1. WO₃ (tungsten trioxide) (Cmcm), +1.6% biaxial strain in the (010) plane: PBE energy relative to the unstrained cell 6.966 meV/atom, mean in-plane stress, positive in tension 5.046 GPa
2. TaN (tantalum nitride) (P6₃/mmc): PBE (remark: without LO-TO splitting) top optical phonon 650 cm⁻¹
3. Fe₂IrNi₅ (I4/mmm), at 4 GPa: optB88-vdW net moment 1.16 μB per atom
4. PbTiO₃ (lead titanate) (Amm2): LDA energy of formation -2.77 eV per atom [measured: PbTiO3 (P4mm): formation enthalpy -1195 kJ/mol (298 K)]
5. ordered PbS₀.₅Se₀.₅ (R3̄m), at 2 GPa: PBE volume 27.4 Å³ per atom
6. In2GaAl3P6 (Cm), +1% uniaxial strain along [010]: PBEsol energy relative to the unstrained cell 0.725 meV/atom, uniaxial stress, positive in tension 1.080 GPa
7. CuAu-type Ga₀.₅In₀.₅As, +1% biaxial strain in the (001) plane: PBE energy relative to the unstrained cell 1.252 meV/atom, mean in-plane stress, positive in tension 0.810 GPa
8. ordered Ge₀.₂₅Si₀.₇₅ (R3m), +3% biaxial strain in the (0001) plane: PET-OMat-S (machine-learned potential) (remark: without LO-TO splitting) top optical phonon 469 cm⁻¹ [measured: Ge0.25Si0.75 (diamond-type random alloy, Fd-3m): highest zone-centre phonon 502 cm⁻¹ (film, 300 K, Raman scattering)]
9. rhombohedral tungsten disulfide, +0.8% uniaxial strain along [11-20]: optB88-vdW volume 18.5 Å³ per atom [measured: unstrained WS2 (R3m): volume 17.74 Å³/atom (diffraction)]
10. Sr₃Ni₂O₅ (Immm): PBE energy of formation -1.98 eV per atom
11. CoCuIn (P3m1): PBE density 8.931 g/cm³, mean distance to the nearest neighbour 2.589 Å, lattice constant a 4.274 Å, lattice constant c 2.789 Å, mean distance from the Co site to its 14 nearest neighbours 2.861 Å
12. zinc-blende cadmium sulfide: PBE+D3(BJ) volume 25.1 Å³ per atom [measured: volume 24.81 Å³/atom (diffraction)]
13. alpha-aluminum arsenate, +4.5% biaxial strain in the (0001) plane, other dimensions held: PBEsol mean electron mass 0.52 electron masses
14. Ti₃Ta₂Nb₃C₄ (P3m1), +1.2% biaxial strain in the (0001) plane: PET-OMAD-S (machine-learned potential) energy relative to the unstrained cell 4.586 meV/atom, mean in-plane stress, positive in tension 4.496 GPa
15. LiAsSe₂ (C2/m): PBE hole mass (harmonic mean over directions) 0.360 m_e
16. SnCdSeTe (R3m): PBE+D3(BJ) density 5.571 g/cm³, mean distance to the nearest neighbour 2.775 Å, lattice constant a 4.340 Å, lattice constant c 24.00 Å, mean distance from the Cd site to its 4 nearest neighbours 2.772 Å
17. TiO₂ (titanium dioxide) (P3₂21), -1.2% biaxial strain in the (11-20) plane: Buckingham (force field) energy relative to the unstrained cell 1.085 meV/atom, mean in-plane stress, positive in tension -0.662 GPa
18. Co₃ISn₂N (R3m): PBEsol energy of formation 0.04 eV per atom
19. Co₃RuGeSi₃ (R3): PW91 net moment 0.12 μB per atom
20. Sc₂BiAlO₆ (P6̄m2): PBEsol calculated band gap 1.84 eV
21. W₄Mo₃ (Fmm2), -1% biaxial strain in the (001) plane: PET-OMAD-S (machine-learned potential) energy relative to the unstrained cell 4.252 meV/atom, mean in-plane stress, positive in tension -4.461 GPa
22. RuCoAl₂ (Fm3̄m): PBEsol (remark: doubtful) density of states within about 0.2 eV of the Fermi level 0.522 states/eV per atom
23. CdHgZnTe3 (P3m1): PET-OMat-S (machine-learned potential) energy of formation -0.35 eV per atom
24. Sc₂Se₂Te (R3m), -1.5% biaxial strain in the (0001) plane, other dimensions held: PBE+D3(BJ) (remark: without LO-TO splitting) top optical phonon 281 cm⁻¹